* GaPt2Ca2 [C2/m]: HSE06 electronic DOS in a window of about ±0.4 eV centered on the Fermi energy 0.344 states/eV per atom
* YIr2GeP [I4mm]: PBEsol (remark: without LO-TO splitting) top zone-centre optical mode 433 1/cm
* ZnHgTe2 [I-42d], at p = 1.5 GPa: Stillinger-Weber (force field) V/N 30 Å3/atom
* Hg4BeTe5 [I-4]: r²SCAN frequency of the lowest Γ-point optical mode (negative values denote imaginary frequencies) 24.37 1/cm
* Zn5MgO6 [P-3m1]: PBEsol V/N 10 Å3/atom
* Al4NiGe [P4/mmm]: HSE06 V/N 17 Å3/atom
* Ni4Al3Ge [Im-3m]: PET-OMat-S (machine-learned potential) enthalpy of formation -0.5 eV atom⁻¹
* AlGaN2 [R-3m]: PBEsol frequency of the lowest Γ-point optical mode (negative values denote imaginary frequencies) 195.6 1/cm, orientation-averaged phonon thermal conductivity at room temperature 18.36 W/(m·K), phonon thermal conductivity along the c-axis at room temperature 18.56 W/(m·K), average lattice thermal conductivity of the isotopically pure crystal at room temperature 18.48 W/(m·K)
* Sb2AsS2 [C2/m]: r²SCAN+D3(BJ) frequency of the lowest Γ-point optical mode (negative values denote imaginary frequencies) 25.98 1/cm
* Ag2TiZrSi4 [P4mm]: HSE06 V/N 16 Å3/atom
* h-BN [P63/mmc], -0.75% uniaxial strain along [1-100]: GFN1-xTB (tight binding) (remark: without LO-TO splitting) top zone-centre optical mode 1276 1/cm [measured: unstrained BN (hexagonal layered (h-BN), P63/mmc): highest zone-centre phonon 1365 cm⁻¹ (powder, Raman spectroscopy)]
* Sn4SiGe5 [Imm2], biaxially strained by -3% in the (010) plane: r²SCAN V/N 26 Å3/atom
* ZnIn3 [Pm-3m]: LDA theoretical Eg 0.0 eV
* RhNb3 [Pm-3n]: PBEsol ω_max(Γ) of the simulation cell 283.9 1/cm, Poisson's ratio from the Hill-averaged bulk and shear moduli 0.316, isotropic aggregate VP 6.002 km s⁻¹, transverse wave speed cT in a polycrystalline solid 3.113 km s⁻¹, θD^el 406.5 K
* Ba2Ga3Si [Amm2]: r²SCAN V/N 28 Å3/atom
* Ba2As [I4/mmm], -1.5% biaxial strain in the (100) plane: HSE06 theoretical Eg 0.0 eV